Calculated properties

Q: What does EV93 give for RbScTe2 (No. 194) ((0001)-plane biaxial strain: -0.8%)?
A: The ⟨ε_∞⟩ is 7.341 and the mean long-wavelength refractive index is 2.709.

Q: What does DFT (PBEsol) give for In3VNi2Se6 (No. 189)?
A: The density of electronic states g(E) within roughly 0.4 eV on either side of the Fermi level is 0.717 states/eV per atom and the highest Γ-point phonon frequency of the simulation cell is 306.2 cm⁻¹.

Task: estimate the GW (G0W0@r²SCAN) result for ordered BaS0.2Se0.8 (No. 71) (remark: doubtful: differences from other cells or methods may come from unequal k-meshes, smearings or other settings).
Answer: calculated bandgap energy 3.14 eV

Q: What does DFT (PBEsol) give for Sc2CdO4 (No. 160) (remark: without LO-TO splitting)?
A: The ω_max(Γ) is 608 cm⁻¹.

Task: estimate the CHGNet 0.3.0 (machine-learned potential) result for La2FeZnO6 (No. 148) (at 15 GPa) (remark: without LO-TO splitting).
Answer: ω_max(Γ) 613 cm⁻¹

Q: What does SG4 give for SrPdAg4 (No. 187) ((10-10)-plane biaxial strain: -3%)?
A: The mean atomic volume is 19.6 Å^3/atom.

Q: What does PET-OMat-S (machine-learned potential) give for MgY4Se7 (No. 8)?
A: The formation energy is -1.77 eV per atom.

Q: What does PET-OMat-S (machine-learned potential) give for Mo2SnPb3 (Fmm2)?
A: The shear modulus (VRH average) is 50.93 GPa, the VRH-averaged elastic modulus E is 129.6 GPa, the highest Γ-point phonon frequency of the simulation cell is 190.0 cm⁻¹, the formation energy referenced to the I4/mcm phases of MoSn2 and MoPb2 is 10.41 meV atom⁻¹, the Poisson's ratio (Voigt–Reuss–Hill average) is 0.272 and the longitudinal wave velocity of the polycrystalline aggregate is 3.788 km/s.

Q: What does DFT (PBEsol) give for BaPdCuSi (No. 160)?
A: The formation energy is -0.50 eV per atom.

Task: estimate the r2SCAN meta-GGA result for Cu2CdGeSeTe3 (Cm) (-0.75% biaxial strain in the (001) plane).
Answer: mean atomic volume 27.0 Å^3/atom

Task: estimate the DFT (PBEsol) result for VCoSi (No. 216) (remark: without LO-TO splitting).
Answer: ω_max(Γ) 373 cm⁻¹

Q: What does HSE06 hybrid DFT give for ZnO ((10-10)-plane biaxial strain: -1.5%)?
A: The calculated minimum direct band gap is 2.517 eV.
In the lab, unstrained ZnO (adamantine, P63mc) shows a band gap of 3.3 eV (300 K).

Q: What does r²SCAN+D3(BJ) give for Sr3Ca3GeO8 (C2/m) (+3% biaxial strain in the (001) plane, other dimensions held)?
A: The strain energy E_s is 21.04 meV atom⁻¹ and the mean biaxial stress (tension positive) is 6.806 GPa.

Task: estimate the r2SCAN meta-GGA result for K4InIBr4 (No. 87).
Answer: mean atomic volume 37.8 Å^3/atom

Q: What does WC give for γ′-Ni3Al (Pm-3m) (+2.4% biaxial strain in the (110) plane) (remark: doubtful: the smearing may have much effect on the result)?
A: The spin polarization P close to the Fermi level is -36.48 % and the largest single-site spin moment (m_max) is 0.243 μ_B.
Experiment gives unstrained Ni3Al (cubic Cu3Au type (L1_2), Pm-3m) an ordered moment of 0.075 μB (for Ni, magnetisation).

Task: estimate the mBEEF result for FeNbO4 (No. 65) (remark: not the ground state).
Answer: magnetic moment per atom 0.83 μB per atom

Task: estimate the HSE06 hybrid DFT result for ScY4N5 (I4/m) (on the lattice of ScIn4N5).
Answer: calculated minimum direct band gap 1.137 eV

Task: estimate the HSE06 hybrid DFT result for ordered Mg0.5Cd0.5S0.25Se0.75 (No. 156) (+2% biaxial strain parallel to (11-20), zero out-of-plane strain).
Answer: calculated minimum direct band gap 2.104 eV

Task: estimate the r2SCAN meta-GGA result for GaAlS3 (No. 9) (uniaxial [001] strain of +0.5%) (remark: without LO-TO splitting).
Answer: ω_max(Γ) 502 cm⁻¹

Q: What does DFT (PBEsol) give for LaAlSe2 (No. 4)?
A: The bulk modulus B is 54 GPa.

Q: What does mBEEF give for ordered Hf0.5Zr0.5O2 (No. 113) (cell parameters taken from HfTiO4)?
A: The calculated bandgap energy is 4.64 eV.

Task: estimate the DFT-LDA result for hexagonal LiO (No. 194) (+2% biaxial strain parallel to (11-20), zero out-of-plane strain).
Answer: ⟨ε_∞⟩ 3.153 and mean long-wavelength refractive index 1.776

Task: estimate the HSE06 hybrid DFT result for Lu3InGaN5 (No. 44).
Answer: highest Γ-point phonon frequency of the simulation cell 633.7 cm⁻¹

Q: What does HSE06 hybrid DFT give for TiAgB (Cmcm) (+2.4% biaxial strain in the (100) plane)?
A: The lowest optical-branch frequency at the BZ center (negative for an imaginary mode) is 130.2 cm⁻¹.

Task: estimate the HSE06 hybrid DFT result for rocksalt InAs (remark: without LO-TO splitting).
Answer: ω_max(Γ) 112 cm⁻¹
Measurements on InAs (zinc blende, F-43m) find a highest zone-centre phonon of 217.3 cm⁻¹ (300 K, Raman).

Task: estimate the DFT (PBEsol) result for CeSnO4 (No. 129) (2/2 superlattice).
Answer: conduction-band effective mass 0.29 m0

Q: What does PET-OMAD-S (machine-learned potential) give for Cd2ZnSeTe2 (Imm2) (remark: without LO-TO splitting)?
A: The ω_max(Γ) is 184 cm⁻¹.

Task: estimate the PET-OMAD-S (machine-learned potential) result for SnPbGe2 (No. 26) ((001)-plane biaxial strain: +0.8%).
Answer: lowest optical-branch frequency at the BZ center (negative for an imaginary mode) 21.76 cm⁻¹

Task: estimate the PET-OMat-S (machine-learned potential) result for LaInSe2 (No. 160) (cell parameters taken from YInSe2).
Answer: lowest optical-branch frequency at the BZ center (negative for an imaginary mode) 43.85 cm⁻¹

Task: estimate the HSE06 hybrid DFT result for ordered Mg0.2Cd0.4Hg0.4Se (No. 119) (uniaxial [110] strain of -3.6%).
Answer: length of lattice vector a 4.287 Å, c lattice constant 30.99 Å, ρ_calc 6.101 g/cm³, average nearest-neighbour interatomic distance 2.636 Å, shortest Se–X distance (X in the first shell) 2.584 Å and distance from Se to its farthest first-shell neighbor 2.667 Å

Q: What does r2SCAN meta-GGA give for SrNi2Ge2 (No. 69)?
A: The density of electronic states g(E) within roughly 0.4 eV on either side of the Fermi level is 0.596 states/eV per atom and the highest Γ-point phonon frequency of the simulation cell is 251.4 cm⁻¹.

Task: estimate the rev-vdW-DF2 result for Ca2CuAl3 (R-3m).
Answer: density of electronic states g(E) within roughly 0.2 eV on either side of the Fermi level 0.518 states/eV per atom